crystal, symmetry, case, method, atomic volume [Å^3/atom], expt.
HfWSi4, F222, -, GGA-PBEsol, 14.5, -
ScBiO2Te, I4mm, (110)-plane biaxial strain: -1%, PET-OMAD-S (machine-learned potential), 17.5, -
Ge3C, P3m1, (0001)-plane biaxial strain: -0.8%, GFN1-xTB (tight binding), 18.3, -
Fe2PtPdNi4, Pmmm, -, GGA-PBEsol, 11.9, -
TiTaO4, I-4m2, -, GGA-PBE, 12.7, -
full-Heusler Co2CrSi, -, -, RPBE, 11.4, -
hcp Ag, P63/mmc, started as hcp, GFN1-xTB (tight binding), 18.9, volume = 17.81 Å³/atom (diffraction)
cubic cesium lead chloride, -, -, r²SCAN, 36.5, volume = 35.22 Å³/atom (diffraction)
ordered Sn0.75Ge0.25O2, Cmmm, -, GGA-PBE, 11.9, -
ordered Ga0.25Al0.75N, Pmm2, -, MACE-MPA-0 (machine-learned potential), 10.3, -
MoTiSi2, P-6m2, -, SCAN, 14.8, -
LiNbF3, P6_3/mmc, -, GGA-PBE, 18.6, -